DFT results

[DFT (PBE)] MgAl2ZrO6 (space group R32): volume = 9.7 Å³ per atom
[PET-OMAD-S (machine-learned potential)] wurtzite indium phosphide: volume = 25.4 Å³ per atom [expt.: InP (F-43m): volume = 25.27 Å³/atom (diffraction)]